Pd4Cu3Sn2 (space group C2/m, monoclinic); HSE; theoretical band gap 0.00 eV
VRh3 (space group P63/mmc, hexagonal); BLYP; theoretical band gap 0.00 eV
CoSn (space group C2/m, monoclinic); WC; theoretical band gap 0.00 eV; vs experiment: CoSn (P6/mmm): band gap = 0 eV (metallic, no gap)
Ni2AuSn (space group Amm2, orthorhombic); LDA; theoretical band gap 0.00 eV
Zr (space group Fm-3m, cubic); rev-vdW-DF2; theoretical band gap 0.00 eV; vs experiment: Zr (hexagonal, P63/mmc): band gap = 0 eV (a metal, no gap)
Hf2TaSe3Te3 (space group P3m1, trigonal); r²SCAN; theoretical band gap 0.00 eV
Ba4AgAuO6 (space group Cmcm, orthorhombic), external pressure of 20 GPa; TASK; theoretical band gap 2.09 eV
HfSe3 (space group P21/m, monoclinic); HSE06+D3(BJ); theoretical band gap 1.02 eV; vs experiment: band gap = 1.02 eV
FeIr2Zn (space group R-3m, rhombohedral), noncoplanar tetrahedral spin state; HSE; theoretical band gap 0.00 eV
Na4TeO5 (space group I4, tetragonal); HISS; theoretical band gap 4.46 eV
ScMnCl5 (space group C2/c), spins parallel; GGA-PBEsol; theoretical band gap 2.16 eV
C4H6N6O3 (space group C2/c, monoclinic), -1.2% equibiaxial strain in (001); HSE06+D3; theoretical band gap 3.34 eV
Ir3Co4 (space group R3m, rhombohedral), -1% [1-100] uniaxial strain; GGA-PBEsol; theoretical band gap 0.00 eV
RaBi2O6 (space group P-31m), on the lattice of RaSb2O6; LAK; theoretical band gap 2.27 eV
GeH3F2NOS (space group P-1, triclinic), external pressure of 0.5 GPa; HSE06+D3; theoretical band gap 7.00 eV
CsHgNO3Cl2 (space group P63/mmc, hexagonal), -0.5% equibiaxial strain in (10-10); GGA-PBEsol; theoretical band gap 2.93 eV; vs experiment: unstrained CsHgNO3Cl2 (P63/mmc): band gap = 3.1 eV
MnSe2 (space group Cmmm, orthorhombic); HSE; theoretical band gap 0.00 eV
Rb5CuBiSb (space group R3m, rhombohedral); HSE; theoretical band gap 0.93 eV
FePd2Co2Pt4 (space group Cm, monoclinic); BEEF-vdW; theoretical band gap 0.00 eV
SrCa2MoN4 (space group Pmn21, orthorhombic); DD-r²SCANH; theoretical band gap 4.24 eV
NbRu2Al3 (space group P4/mmm); GGA-PBEsol; theoretical band gap 0.00 eV
LaSnO2Br (space group I4mm, tetragonal); GGA-PBEsol; theoretical band gap 2.20 eV
CSe2 (space group Pnma); HSE06+D3; theoretical band gap 3.22 eV
GaAl4N5 (space group I-4, tetragonal), +3% [110] uniaxial strain; evGW0@r²SCAN; theoretical band gap 4.64 eV